BaFe2P2O8 [P-1] by r²SCAN -> formation energy per atom -2.41 eV per atom
tetragonal CoBiO3 by r²SCAN+U+rVV10 fit to orders, mean field -> Néel temperature in the mean-field approximation from a fit to the energies of magnetic configurations 596 K
Y4AsP2 [C2/c] by GGA-PBE -> magnetization M 0.00 μ_B/atom
Sn6Ir7Dy4 [R-3m] by r²SCAN -> shear modulus 59 GPa, elastic modulus 154 GPa
IrF3 [R-3c], without spin polarization by r²SCAN -> D_calc 8.56 g/cm³, atomisation energy per atom 3.97 eV per atom
NiP2 [R-3m], without spin polarization by GGA-PBE -> theoretical band gap 0.00 eV; vs measured: NiP2 (C2/c): band gap 0.73 eV (optical absorption edge at room temperature)
TaF5 [I4/m] by r²SCAN+rVV10 -> cell volume per atom 13.2 Å³ per atom; vs measured: TaF5 (C2/m): volume 14.23 Å³/atom (diffraction)
BaCo2O6C [P1] by r²SCAN+U -> formation energy per atom -1.79 eV per atom
BeRbCl3 [P3_1] by r²SCAN+rVV10 -> D_calc 2.70 g/cm³, atomisation energy per atom 3.70 eV per atom
CdI2-type MgCl2 by HSE06 -> theoretical min. direct gap 6.95 eV; vs measured: MgCl2 (R-3m): band gap 9.2 eV
PdSrF4 [I4/mcm] by HSE06 -> theoretical min. direct gap 3.61 eV
VRbF3 [P6_3/mmc], element: V by r²SCAN+U+V -> average linear-response Hubbard U (r2SCAN) 5.64 eV, mean extended Hubbard parameter V for metal–ligand pairs (r2SCAN, linear response) 1.49 eV
NdLiO2 [P-4m2] by HSE06 (remark: 4f levels left out) -> theoretical band gap 4.94 eV
MnSrTeO6 [P312] by r²SCAN -> D_calc 5.02 g/cm³, energy above the convex hull of competing phases -69 meV atom⁻¹, atomisation energy per atom 4.75 eV per atom
HfMnF6 [R-3] by r²SCAN -> maximum magnetic moment on an individual atom 4.26 Bohr magnetons, μ0M 0.00 T, min(E_non-FM) − EFM -1 meV per magnetic atom
WCrCl4F2 [P4/m] by r²SCAN+U -> formation energy per atom -1.60 eV per atom